Calculations on Pt2HgTe3 (P-3m1) (-1% biaxial strain in the (0001) plane) with DFT (LDA) yield a calculated band gap of 0.00 eV.
With hybrid DFT (HSE06), we obtain for monoclinic HgAg2SiO4 (Pc, No. 7) a calculated band gap of 1.08 eV.
With DFT-PBE, we obtain for orthorhombic Sn4InAgAu2 (Pmn21, No. 31) (at 0.5 gigapascals) a calculated band gap of 0.00 eV.
Calculations on monoclinic Mo4Se3S5 (Cm, No. 8) (under biaxial strain of -3.6% in the (100) plane, other dimensions fixed) with DFT (LDA) yield a calculated band gap of 0.85 eV.
With HSE06@PBE, we obtain for triclinic Al2Ge4O11 (P-1, No. 2) (-0.5% uniaxial strain parallel to [010]) a calculated band gap of 4.20 eV.
Calculations on monoclinic Ta2AlLaS8 (C2, No. 5) with mBJ yield a calculated band gap of 1.34 eV.
Calculations on Pb2SSe (R-3m) with DFT (r2SCAN) yield a calculated band gap of 0.73 eV. Experimentally, PbS0.5Se0.5 (alloy, Fm-3m) has a band gap of 0.33 eV (300 K).
Calculations on cubic strontium zirconate with GW (G0W0@LDA) yield a calculated band gap of 5.18 eV.
With HSE06@PBE, we obtain for orthorhombic Sn2SiGeO8 (Pmmm, No. 47) (under biaxial strain of +1% in the (001) plane, other dimensions fixed) a calculated band gap of 2.67 eV.
Calculations on trigonal CdGe2SiTe5 (P3m1, No. 156) ((0001) plane strained biaxially by -2.4%) with r2SCAN+rVV10 yield a calculated band gap of 0.00 eV.
With PBE+D3, we obtain for beta-quartz GeO2 (P6222) a calculated band gap of 2.90 eV. As measured, GeO2 (amorphous) has an optical gap of 5.63 eV.
Calculations on tetragonal BiInCa3Ba3O2 (P-4m2, No. 115) with DFT-PBE yield a calculated band gap of 0.00 eV.